DFT results

Calculations on a Ni-for-Cu substitution in alpha-cuprous aluminum tetrachloride (in the growth that favours it most) with r²SCAN with HSE06 band edges yield a formation energy with Fermi level at valence band top (charge +1) of 0.16 eV, a formation energy with Fermi level at valence band top (charge 0) of 1.44 eV and a formation energy with Fermi level at valence band top (charge -1) of 4.82 eV. With r²SCAN+rVV10, we obtain for the (11-1) surface of AgAlTeSe (Cc) (ending in Se over Al and, on the other side, ending in Ag over Se) a mean surface energy of 0.50 J/m² and a mean tensile surface stress averaged over directions of -0.2 N/m. With r²SCAN+rVV10, we obtain for the (10-2) surface of LaYb3S6 (P21/m) (ending in La over S) a work function of 5.32 eV. Calculations on the (0001) surface plane of Ba3Sc2HfO9 (P-3m1) (outermost layer BaO3, subsurface Sc) with r2SCAN yield a work function of 6.14 eV. Calculations on the (001) surface of La2MgGa7 (P-4m2) (ending in half a plane of La over Ga) with r2SCAN yield a mean surface energy of 0.99 J/m² and a mean tensile surface stress averaged over directions of 1.3 N/m. Calculations on a Cl-for-S substitution in Au3SbS3 (R3c) with HSE06 yield a transition level above valence band (+1/0) of 1.23 eV, a transition level below conduction band (+1/0) of 0.78 eV, a transition level above valence band (0/-1) of 1.75 eV and a transition level below conduction band (0/-1) of 0.25 eV. Calculations on a S-for-O substitution paired with a N-for-O substitution in m-hafnium oxide with HSE06 (remark: the host may rearrange around N_O–S_O(+3); a level of N_O–S_O may be missing) yield a net spin moment (charge +3) of 0 μB. With r²SCAN with HSE06 band edges, we obtain for a missing K atom in KHfS2F (P2_1/m) (in the growth that favours it most) (remark: further charges may be stable) a formation energy with Fermi level in mid gap of 0.68 eV. Calculations on the (100) surface plane of Ag3TaTe4 (P-43m) (outermost layer a half-occupied layer of Ag, subsurface 2 Te, from the bulk band edges) with r²SCAN+rVV10 yield an electron affinity of 3.05 eV. Calculations on a Te-for-Sb substitution in antimony selenide (C2/m) (site 4i at 0.3 0 0.86, in the growth that favours it most) with r²SCAN+rVV10 with HSE06 band edges (remark: further charges may be stable) yield a formation energy with Fermi level at valence band top (charge +1) of -0.01 eV and a formation energy with Fermi level at valence band top (charge -1) of 1.49 eV. Calculations on a Cl-for-O substitution in Ca2Pt3O8 (R-3m) (site 6c at 0 0 0.1) with r²SCAN with HSE06 band edges (remark: further charges may be stable) yield an emission width at 300 K (hole capture at charge -1) of 0.48 eV. With r2SCAN, we obtain for cadmium diphosphide (Pna2_1) a nearest neighbours (P–P) of 2.17 Å and a nearest neighbours (Cd–P) of 2.55 Å. Calculations on Zr2CBi2 (R-3m) with r²SCAN+rVV10 yield a nearest neighbours (Zr–C) of 2.32 Å and a nearest neighbours (Zr–Bi) of 3.19 Å. Calculations on a N-for-O substitution in CaHfTi2O7 (P-1) (site 2i at 0.07 0.22 0.79, in the growth that favours it most) with r²SCAN with HSE06 band edges (remark: further charges may be stable) yield a formation energy with Fermi level in mid gap of 1.83 eV. When MoTe2 (1T' (monoclinic), P21/m) is measured, the work function is 4.43 eV (film, 35.1 nm, (001) face, UPS). With r²SCAN+rVV10, we obtain for the (001) surface of MoTe2 (P21/m) (ending in Te over Te and Mo) a work function of 4.74 eV. With HSE06, we obtain for the (111) surface plane of LiBa2Cu3O6 (Fmmm) (outermost layer O, subsurface LiCu2O3, from the bulk band edges) an ionization energy of 5.76 eV. With HSE06, we obtain for the (001) surface plane of Sr2CuO2(CO3) (I4/m) (outermost layer a half-occupied layer of O, subsurface a half-occupied layer of O4C4, a half-occupied layer of O and Sr, from the bulk band edges) an electron affinity of 4.20 eV. With r2SCAN, we obtain for the (100) surface plane of eta-carbide-type Ti4Ir2O (outermost layer Ti, subsurface 2 Ir) a work function of 4.01 eV. Calculations on P on S's site in MgMo3S4 (P-1) (site 2i at 0.29 0.36 0.64, in the growth that favours it most) with r²SCAN with HSE06 band edges (remark: further charges may be stable) yield a formation energy with Fermi level at valence band top (charge -1) of 2.06 eV. Calculations on the (100) surface of DyCuW2O8 (P-1) (ending in half a plane of CuO2 over O, from the bulk band edges) with r2SCAN (remark: 4f levels left out) yield an ionization energy of 5.84 eV. With r²SCAN+rVV10 with HSE06 band edges, we obtain for Cl vacancy in C12H12CdCl2N2O2 (P-1) (in equilibrium with the phases into which the crystal would decompose) (remark: further charges may be stable) a formation energy with Fermi level at valence band top (charge +1) of -1.51 eV. With r2SCAN, we obtain for the (130) surface plane of SrCuScTe2S (Cmcm) (outermost layer Cu, subsurface SrS) a surface energy of 0.36 J/m². Calculations on Cl on O's site in beta-MgMoO4 (C2/m) (site 8j at 0.14 0.36 0.61) with r²SCAN with HSE06 band edges yield an emission width at 300 K (hole capture at charge 0) of 0.65 eV. Calculations on Ga hopping between interstitial positions in silicon carbide (3C, triply positive) with RPA+ on HSE06's orbitals (remark: this method missed its lab check) yield a migration barrier (in all three dimensions) of 2.65 eV.